Calculations on ZrGe5N8 (No. 166) with PET-OMat-S+D3(BJ) (machine-learned potential) yield a C44 of 130.9 GPa.

With PBE+D3(BJ), we obtain for Bi2O2Te (No. 139) (lattice fixed to that of Bi2O2Se) a C44 of 57.78 GPa, a VRH Poisson's ratio of 0.297, a longitudinal wave speed cL in a polycrystal of 4.223 km/s, an isotropic aggregate VS of 2.270 km/s and a Debye temperature from elastic constants of 283.8 K.

With SevenNet-l3i5 (machine-learned potential), we obtain for TaScS2 (No. 164) a C44 of 91.04 GPa, a VRH Poisson's ratio of 0.267, a longitudinal wave speed cL in a polycrystal of 5.479 km/s, an isotropic aggregate VS of 3.090 km/s and a Debye temperature from elastic constants of 403.0 K.

With MACE-MPA-0 (machine-learned potential), we obtain for CuMg4O5 (No. 87) a C44 of 111.3 GPa.

Calculations on AuCo2 (No. 139) with SevenNet-0 (machine-learned potential) yield a C44 of 58.99 GPa, a VRH Poisson's ratio of 0.333, a longitudinal wave speed cL in a polycrystal of 3.759 km/s, an isotropic aggregate VS of 1.879 km/s and a Debye temperature from elastic constants of 263.5 K.

With LDA, we obtain for Sn3P4 (P63/m) a C44 of 12.43 GPa, a VRH Poisson's ratio of 0.358, a longitudinal wave speed cL in a polycrystal of 3.924 km/s, an isotropic aggregate VS of 1.843 km/s and a Debye temperature from elastic constants of 203.8 K.

With PET-MAD-S 1.6 (machine-learned potential), we obtain for ZnHgS2 (No. 186) a C44 of 18.18 GPa, a VRH Poisson's ratio of 0.354, a longitudinal wave speed cL in a polycrystal of 3.856 km/s, an isotropic aggregate VS of 1.832 km/s and a Debye temperature from elastic constants of 216.8 K.

Calculations on Al2SeS (No. 187) with PET-MAD-S 1.6+D3(BJ) (machine-learned potential) yield a C44 of 12.62 GPa.

Calculations on Sn4PbS5 (No. 139) with PBEsol yield a C44 of 17.13 GPa, a VRH Poisson's ratio of 0.279, a longitudinal wave speed cL in a polycrystal of 4.221 km/s, an isotropic aggregate VS of 2.338 km/s and a Debye temperature from elastic constants of 268.7 K.

With SevenNet-l3i5 (machine-learned potential), we obtain for HfGeO4 (I-4m2) a C44 of 44.37 GPa, a VRH Poisson's ratio of 0.350, a longitudinal wave speed cL in a polycrystal of 5.910 km/s, an isotropic aggregate VS of 2.835 km/s and a Debye temperature from elastic constants of 407.4 K.

Calculations on ZrTi2MnO6 (No. 146) with PET-OMat-S (machine-learned potential) yield a C44 of 57.87 GPa, a VRH Poisson's ratio of 0.346, a longitudinal wave speed cL in a polycrystal of 7.171 km/s, an isotropic aggregate VS of 3.482 km/s and a Debye temperature from elastic constants of 515.8 K.

Calculations on Al5CuNi4 (No. 187) with MACE-MPA-0 (machine-learned potential) yield a C44 of 78.54 GPa.

With SevenNet-0+D3(BJ) (machine-learned potential), we obtain for Sc2GaAlO6 (R3) a C44 of 86.84 GPa, a VRH Poisson's ratio of 0.307, a longitudinal wave speed cL in a polycrystal of 8.469 km/s, an isotropic aggregate VS of 4.467 km/s and a Debye temperature from elastic constants of 680.1 K.

With PBEsol, we obtain for GdOBr (No. 129) a C44 of 16.41 GPa and a largest local spin magnetic moment μ_spin of 6.777 μ_B.

With SevenNet-l3i5 (machine-learned potential), we obtain for Co8NbTi3 (No. 160) a C44 of 56.25 GPa, a VRH Poisson's ratio of 0.346, a longitudinal wave speed cL in a polycrystal of 5.818 km/s, an isotropic aggregate VS of 2.820 km/s and a Debye temperature from elastic constants of 407.9 K.

Calculations on ZrO2 (No. 87) with PET-OMat-S (machine-learned potential) yield a C44 of 30.25 GPa, a VRH Poisson's ratio of 0.257, a longitudinal wave speed cL in a polycrystal of 5.230 km/s, an isotropic aggregate VS of 2.992 km/s and a Debye temperature from elastic constants of 402.4 K. As measured, ZrO2 (phase not stated) has a Poisson's ratio of 0.31 (298 K), a longitudinal speed of sound of 7020 m/s (ceramic, sample density 5.70 g/cm3) and a transverse speed of sound of 3660 m/s (ceramic, sample density 5.70 g/cm3).

With PET-OMat-S (machine-learned potential), we obtain for NbTiN2 (P-6m2) a C44 of 154.6 GPa, a VRH Poisson's ratio of 0.228, a longitudinal wave speed cL in a polycrystal of 8.905 km/s, an isotropic aggregate VS of 5.285 km/s and a Debye temperature from elastic constants of 795.9 K.

With PET-OMat-S (machine-learned potential), we obtain for WGeSi (No. 107) a C44 of 142.5 GPa, a VRH Poisson's ratio of 0.205, a longitudinal wave speed cL in a polycrystal of 5.878 km/s, an isotropic aggregate VS of 3.580 km/s and a Debye temperature from elastic constants of 482.6 K.

Calculations on body-centered cubic V with WC yield a C44 of 19.32 GPa, a VRH Poisson's ratio of 0.420, a longitudinal wave speed cL in a polycrystal of 6.092 km/s, an isotropic aggregate VS of 2.258 km/s and a Debye temperature from elastic constants of 324.7 K. As measured, it has a C44 of 42.6 GPa (single crystal), a Poisson's ratio of 0.365 (bcc), a longitudinal speed of sound of 6000 m/s (bcc), a transverse speed of sound of 2774 m/s (293 K) and a Debye temperature of 380 K (low-temperature value).

Calculations on wurtzite GaN with MACE-MPA-0+D3(BJ) (machine-learned potential) yield a C44 of 81.74 GPa, a VRH Poisson's ratio of 0.244, an empirical Vickers hardness estimate of 15.14 GPa, a longitudinal wave speed cL in a polycrystal of 6.970 km/s, an isotropic aggregate VS of 4.057 km/s and a Debye temperature from elastic constants of 595.2 K. When it is measured, the C44 is 101 GPa (wurtzite), the Poisson's ratio is 0.255 (isotropic average of measured elastic constants), the Vickers hardness is 12 GPa, the longitudinal speed of sound is 7.8 km/s (from the single-crystal elastic constants), the transverse speed of sound is 4.444 km/s (single crystal, average of measured single-crystal elastic constants) and the Debye temperature is 600 K (wurtzite).

Calculations on Zr2LaNaO6 (No. 123) with MACE-MPA-0+D3(BJ) (machine-learned potential) yield a C44 of 44.48 GPa, a VRH Poisson's ratio of 0.323, a longitudinal wave speed cL in a polycrystal of 7.143 km/s, an isotropic aggregate VS of 3.656 km/s and a Debye temperature from elastic constants of 504.1 K.

Calculations on YOBiS2 (No. 129) with MACE-MPA-0+D3(BJ) (machine-learned potential) yield a C44 of 17.69 GPa, a VRH Poisson's ratio of 0.311, a longitudinal wave speed cL in a polycrystal of 4.487 km/s, an isotropic aggregate VS of 2.348 km/s and a Debye temperature from elastic constants of 283.1 K.

Calculations on Ti3Pd3GeSi2 (P-62m) with PET-OMat-S (machine-learned potential) yield a C44 of 85.36 GPa, a VRH Poisson's ratio of 0.327, a longitudinal wave speed cL in a polycrystal of 5.755 km/s, an isotropic aggregate VS of 2.916 km/s and a Debye temperature from elastic constants of 391.5 K.

Calculations on AlCuCo (No. 156) with MACE-MPA-0 (machine-learned potential) yield a C44 of 58.21 GPa, a VRH Poisson's ratio of 0.320, a longitudinal wave speed cL in a polycrystal of 5.581 km/s, an isotropic aggregate VS of 2.870 km/s and a Debye temperature from elastic constants of 415.9 K.